At the PET-MAD-S 1.6 (machine-learned potential) level, ordered Al0.2Ga0.8P0.2As0.8 (R3m) shows a mean atomic volume of 22 Å³ per atom.
As measured, Mo (Im-3m) has a volume of 15.58 Å³/atom (diffraction). According to PET-OMat-S (machine-learned potential), Mo (P6/mmm) has a mean atomic volume of 16 Å³ per atom.
At the rVV10 level, C6H14N4O4Te2 (P-1) (at a pressure of 2 GPa) shows a mean atomic volume of 10 Å³ per atom.
According to GGA-PBEsol, SrNiSO6 (P312) has a mean atomic volume of 11 Å³ per atom.
At the SevenNet-0 (machine-learned potential) level, barium aluminum hafnium oxide (BaAl2HfO6) (P4/mmm) shows a mean atomic volume of 11 Å³ per atom.
At the rVV10 level, hafnium cobalt selenide (Hf6CoSe2) (P-62m) (uniaxial strain ∥ [1-100]: +1.6%) shows a mean atomic volume of 19 Å³ per atom.
According to PET-OMAD-S (machine-learned potential), strontium tin selenide (SrSn2Se3) (Immm) (uniaxial strain ∥ [010]: +2.4%) has a mean atomic volume of 28 Å³ per atom.
At the PET-MAD-S 1.6 (machine-learned potential) level, Ga4In3P5As2 (R3m) (+1.5% biaxial strain parallel to (0001)) shows a mean atomic volume of 24 Å³ per atom.